Simulation summary

With r²SCAN, we obtain for ordered Ga₀.₅Al₀.₅P₀.₂₅As₀.₇₅ (space group Pmm2) a mean atomic volume of 22.2 Å3/atom. In experiments on unstrained BiNbO4 (P-1), the volume is 13.55 Å³/atom (diffraction). With r²SCAN, we obtain for BiNbO₄ (space group Cmc2₁) (-1% biaxial strain in the (001) plane) a mean atomic volume of 13.7 Å3/atom. Calculations on AgAlLaY (space group F4̄3m) with HISS yield a mean atomic volume of 26.6 Å3/atom. With HSEsol, we obtain for CaLaPdZn₂ (space group Imm2) (+2.4% biaxial strain in the (100) plane) a mean atomic volume of 22.9 Å3/atom. Calculations on Ca₂LaO₆Ta (space group C2/m) with MACE-MPA-0 (machine-learned potential) yield a mean atomic volume of 14.6 Å3/atom. With HSE06, we obtain for Ba₂CrO₆Sb (space group Fm3̄m) (+0.75% biaxial strain in the (111) plane) a mean atomic volume of 13.1 Å3/atom. Experiment gives Pt3Ti (Pm-3m) a volume of 14.80 Å³/atom (diffraction). Calculations on L12 Pt₃Ti with LAK yield a mean atomic volume of 15.6 Å3/atom. Calculations on Fe3PtCo2 (space group Cmmm) with PBEsol yield a mean atomic volume of 11.7 Å3/atom. With rVV10, we obtain for SbSe (space group P3̄m1) a mean atomic volume of 29.0 Å3/atom. With AM05, we obtain for BiBr₃Cl₃HgRb (space group P1) a mean atomic volume of 37.8 Å3/atom. With PBEsol, we obtain for Mn3Mo (space group Immm) (-2.4% biaxial strain in the (001) plane) a mean atomic volume of 11.6 Å3/atom. Calculations on L12 Cu₃Pt (at 3 GPa) with rMS-RPBEl yield a mean atomic volume of 12.3 Å3/atom.